First-principles data

Formula  Space group  Functional  Result  lab value
As2Sc6Zn  P-62m, #189  r2SCAN  As NQCC (absolute value) 10.8 MHz; highest ν_NQR(As) 5.42 MHz  -
CaNi5Sc4  P4/mmm, #123  r2SCAN  enthalpy of formation -0.37 eV per atom  -
InNZr3  P4/mbm, #127  r2SCAN  imaginary part of the dielectric constant due to interband transitions at 0.5 eV 53; imaginary part of the dielectric constant due to interband transitions at 0.75 eV 32; imaginary part of the dielectric constant due to interband transitions at 1 eV 28; imaginary part of the dielectric constant due to interband transitions at 1.25 eV 24; imaginary part of the dielectric constant due to interband transitions at 1.5 eV 22; imaginary part of the dielectric constant due to interband transitions at 2 eV 22  -
La2Rh4In3  Cmce  r2SCAN  worst-axis ρ0λ 38.5 ×10⁻¹⁶ Ω m²  -
Co2N2Ra  I4/mcm, #140  r2SCAN  enthalpy of formation -0.30 eV per atom  -
CuLiMgS2  Pccm, #49  HSE06  calculated bandgap 3.20 eV  -
O2Te  P-1, #2  r2SCAN  ratio of bulk modulus to shear modulus 1.78; longitudinal elastic wave velocity (vl) 2.97 km/s; transverse sound velocity 1.68 km/s; average speed of sound 1.87 km/s; Debye temperature TD 222 K; κL,min 0.56 W/(m·K)  O2Te (P41212): transverse speed of sound = 0.62 km/s (slow shear wave); O2Te (P43212): mean speed of sound = 1.907 km/s (single crystal, 303 K), Debye temperature = 232 K (calorimetric, specific heat down to 0.06 K); O2Te (tetragonal, P41212): longitudinal speed of sound = 3.512 km/s (298 K, Hill average from single-crystal constants, ultrasonic pulse)
L10 GaTi  P4/mmm, #123  r2SCAN  elastic constant C11 221 GPa; elastic constant C12 69.4 GPa; elastic constant C13 90.5 GPa; elastic constant C33 207 GPa; elastic constant C44 118 GPa; elastic constant C66 57.6 GPa  -